SbB5N6 [#155]; LAK; calculated bandgap energy 0.0 eV
Ga2AlPAs2 [#119]; WC; hole conductivity effective mass (directional harmonic mean) 0.167 m_0
ordered W0.25Mo0.75S2 [#25], +1.5% biaxial strain in the (010) plane; HSE06@PBE; calculated bandgap energy 1.2 eV
NaBiTi2O6 [R3]; PBEsol; formation energy per atom -2.5 eV/atom
SrSnP [P4/nmm]; PBEsol; average volume per atom 28 Å3/atom
YInAlGaO6 [#146]; PBEsol; electron effective mass 0.32 m_0
RhPt [#166]; LDA; average DOS within approximately ±0.2 eV of the Fermi level 1.613 states/eV per atom; ⟨vF⟩ 4.495 10⁵ m/s
MnTe [#63], -3% uniaxial strain along [010], other dimensions held; MACE-MPA-0 (machine-learned potential) (remark: doubtful: it relaxed to a cell whose proportions differ from the given one's by over 8%); strain energy Es 4.603 meV/atom; tension-positive uniaxial stress -2.061 GPa
In3GaSe2S2 [R3m]; rev-vdW-DF2; hole conductivity effective mass (directional harmonic mean) 0.252 m_0
3R-MoSe2 [R3m], +1% biaxial strain in the (0001) plane; LDA; calculated bandgap energy 0.7 eV [experimental value: MoSe2 (3-layer polytype, R3m): optical gap 1.51 eV (nanostructure, 2 layers, photoluminescence)]
ordered Na0.5Li0.5S [#194], -3% biaxial strain in the (0001) plane; revTPSS; strain energy Es 9.284 meV/atom; mean in-plane stress (negative in compression) -2.542 GPa
GaSbSe3 [#160], at 8 GPa; r2SCAN; cell parameter a 3.715 Å; lattice constant c 26.25 Å; mass density 6.801 g/cc; average distance from each atom to its closest neighbor 2.644 Å; average nearest-neighbor distance at the 6-coordinate Ga site 2.691 Å
Hf2CN [#47]; r2SCAN; mass density 13.31 g/cc; average distance from each atom to its closest neighbor 2.283 Å
BaIn2 [#129]; PET-OMAD-S (machine-learned potential); single-crystal elastic constant C44 8.33 GPa; Poisson's ratio (Hill) 0.302; polycrystalline longitudinal sound velocity 2.677 km s⁻¹; polycrystalline shear wave velocity 1.426 km s⁻¹; Debye characteristic temperature from elastic data 147.6 K
KCdSb [P4/nmm], -1.5% uniaxial strain along [110]; r2SCAN; mean lateral strain ε_lat 0.446 %
ordered AlTa0.5Nb0.5O4 [#30], +1.5% biaxial strain in the (100) plane; mBJ; calculated minimum direct energy gap 3.923 eV
La2PtGeO6 [#148]; PBEsol; average DOS within approximately ±0.2 eV of the Fermi level 0.448 states/eV per atom
Nb3RuCN2 [#107]; r2SCAN; average DOS within approximately ±0.2 eV of the Fermi level 0.535 states/eV per atom
HfN [P63/mmc], +3.6% uniaxial strain along [0001]; PBEsol; cell parameter a 3.097 Å; lattice constant c 5.573 Å; mass density 13.81 g/cc; average distance from each atom to its closest neighbor 2.267 Å; shortest bond length from Hf to its first coordination sphere 2.267 Å; maximum first-shell Hf–neighbour separation r_max 2.267 Å [experimental value: unstrained HfN (Fm-3m): density 13.8 g/cm³]
Ba3ZrTi2O9 [P4mm], +2.25% biaxial strain in the (001) plane; HSE06; calculated bandgap energy 3.0 eV
RbCoF4 [#38]; r2SCAN; magnetic moment per atom 0.2 μB per atom
Sn3GeO8 [Cmmm], +2% uniaxial strain along [010]; rigid-ion Morse (force field); strain energy Es 5.678 meV/atom; tension-positive uniaxial stress 7.870 GPa
Rb2MnV2O7 [P-421m]; r2SCAN; magnetic moment per atom 0.4 μB per atom
Cs6ZnSnS6 [Cm]; PBEsol; average volume per atom 35 Å3/atom
Sr2ZrRuO6 [P4/mmm], at 2 GPa; PBE (remark: doubtful); spin polarization P close to the Fermi level -49.80 %
ordered Ga0.25Al0.75P0.75As0.25 [#160]; PBEsol; hole conductivity effective mass (directional harmonic mean) 0.290 m_0
YAlO3 [R-3c]; PBE; mass density 5.250 g/cc; average distance from each atom to its closest neighbor 1.976 Å; cell parameter a 5.306 Å; lattice constant c 12.76 Å; shortest interatomic distance involving Al 1.908 Å [experimental value: YAlO3 (orthorhombic perovskite, Pnma): density 5.35 g/cm³]
ordered Ba0.5Sr0.5Hf0.5Ti0.5O3 [#47], -3% uniaxial strain along [001]; PBE+U; calculated bandgap energy 2.5 eV
Ag3Au5 [#139], +1% biaxial strain in the (110) plane; PBEsol; lattice strain perpendicular to the (110) planes -1.609 %
Mo4AlSe8 [#216]; PET-OMat-S (machine-learned potential); bulk modulus B0 75 GPa
Ni [#225], no spin; PBE (remark: doubtful); average DOS within approximately ±0.4 eV of the Fermi level 2.061 states/eV per atom
HfZr2SiO8 [#82], +1.5% shear strain between [001] and [100]; PBE; average distance from each atom to its closest neighbor 1.893 Å; shortest bond length from Hf to its first coordination sphere 2.020 Å; maximum first-shell Hf–neighbour separation r_max 2.032 Å